- H₃OBr, 2D slab: WC ionization potential 7.10 eV
- VHfCN (space group P4/mmm): GGA-PBEsol average volume per atom 10.4 Å³/atom
- gupeiite (Fe₃Si): RPBE+SOC magnetic moment 1.26 μB per atom [lab value: saturation moment per atom 1.2 μB (saturation magnetization)]
- Ba2PbWO6 (space group I4/m): r²SCAN orientationally averaged effective hole mass (harmonic average) 0.418 m_0
- Na2LiAlH6 (space group Fm-3m), -2% uniaxial strain along [110]: GGA-PBEsol average volume per atom 9.5 Å³/atom
- SrAgMnAs2 (space group I-4m2): r²SCAN mean density of states in a window of roughly ±0.2 eV centred on EF 0.236 states/eV per atom, spin polarization near the Fermi level 76.15 %, maximum local spin moment 3.986 μ_B
- NiIn₃ (space group Immm, #71): DFT-LDA (remark: doubtful: it includes the strain energy of another functional's geometry) E_form -0.02 eV/atom
- Hf₄ZrC₅ (space group R3̄m, #166), (0001) plane strained biaxially by +2%: PET-OMat-S (machine-learned potential) E(ε) − E(0) 14.82 meV per atom, ⟨σ∥⟩ (tension positive) 9.249 GPa
- W2NbCrN4 (space group P3m1), -1% biaxial strain in the (0001) plane: PET-OMat-S (machine-learned potential) E(ε) − E(0) 4.202 meV per atom, ⟨σ∥⟩ (tension positive) -6.782 GPa
- Si₂CGe (space group P3m1, #156), -1.2% strain applied along the [0001] axis: GGA-PBEsol (remark: without LO-TO splitting) highest phonon wavenumber at q = 0 (without LO–TO splitting) 720 cm-1
- Y₂Cr₁₂Sb₇ (space group P3, #143): GGA-PBE length of lattice vector a 10.58 Å, lattice parameter c 4.134 Å
- In₃BN₄ (space group Pm, #6): PET-OMAD-S (machine-learned potential) (remark: without LO-TO splitting) highest phonon wavenumber at q = 0 (without LO–TO splitting) 994 cm-1
- CdZnTe2 (space group R3m): PET-MAD-S 1.6 (machine-learned potential) average volume per atom 31.8 Å³/atom
- Tl₃BrI₂ (space group P4/mmm, #123): DFT-LDA E_form -0.91 eV/atom
- Sr₂Ca₂Bi₂O (space group Imm2, #44): GGA-PBE orientationally averaged effective hole mass (harmonic average) 0.171 m_0
- MgLaNi₂S₆ (space group Fm3̄m, #225): GGA-PBEsol ρ 4.441 g cm⁻³, average distance from each atom to its closest neighbor 2.412 Å, length of lattice vector a 8.910 Å, average nearest-neighbor distance at the 12-coordinate Mg site 3.150 Å
- BaSrZr₂O₆ (space group Imm2, #44), +2.4% strain applied along the [001] axis: RPBE calculated energy band gap 3.38 eV
- MgHg₃O₄ (space group Pm, #6), external pressure of 2 GPa: MACE-MPA-0+D3(BJ) (machine-learned potential) average volume per atom 15.9 Å³/atom
- Pb₂WTeO₈ (space group I4̄, #82): r²SCAN average volume per atom 15.2 Å³/atom
- SbVS4 (space group P-6m2), on the lattice of SbNbS4: rVV10 mean density of states in a window of roughly ±0.2 eV centred on EF 0.501 states/eV per atom, spin polarization near the Fermi level 13.51 %, GH 12.80 GPa, polycrystalline Young's modulus (Hill) 33.95 GPa, elastic stiffness constant C11 99.91 GPa, elastic stiffness constant C12 26.80 GPa
- MoFeB (space group Fmmm, #69): GGA-PBE magnetic moment 0.00 μB per atom
- Na₂MoO₄ (space group Fd3̄m, #227): PET-OMat-S (machine-learned potential) average volume per atom 13.9 Å³/atom [lab value: volume 13.50 Å³/atom (298 K, diffraction)]
- Li₂TaNbO₆ (space group R3, #146): GGA-PBE (remark: doubtful: it includes the strain energy of another functional's geometry) E_form -2.61 eV/atom
- Zr₂OsCu (space group P4/mmm, #123), -1.6% strain applied along the [110] axis: GGA-PBE avg. transverse strain εT 0.599 %
- MnFePt₃Ni₃ (space group P4mm, #99): SevenNet-l3i5 (machine-learned potential) average volume per atom 13.2 Å³/atom
- GeSi₄ (space group R3̄m, #166): GGA-PBEsol calculated energy band gap 0.48 eV [lab value: Si0.8Ge0.2 (alloy, amorphous): optical gap 1.62 eV (film, hydrogenated (a-Si1-xGex:H), glow discharge)]
- Rb₂FBr (space group P4/mbm, #127), +1% strain applied along the [100] axis: r²SCAN electron effective mass m* 0.42 m_0
- InBPSb (space group R3m, #160), external pressure of 3 GPa: GGA-PBEsol lowest zone-centre optic mode frequency (negative when imaginary) 58.62 cm-1
- In2PAs (space group R3m): r²SCAN average volume per atom 27.1 Å³/atom
- H₂CdO₂ (space group P3̄m1, #164), (0001) plane strained biaxially by +0.5%: PBE+D3(BJ) calculated minimum vertical band gap 2.042 eV
- SrSiAs (space group R3, #146): r²SCAN mean density of states in a window of roughly ±0.4 eV centred on EF 0.393 states/eV per atom
- Sc₂InGaO₆ (space group R3, #146): GGA-PBEsol (remark: doubtful) orientationally averaged effective hole mass (harmonic average) 1.978 m_0